{"formula": "niobium dioxide", "sg": "I41/amd", "xc": "PBEsol", "V/N [A^3/atom]": 11.6, "experimental value": "NbO2 (I41/a): volume = 11.69 Å³/atom (diffraction)"}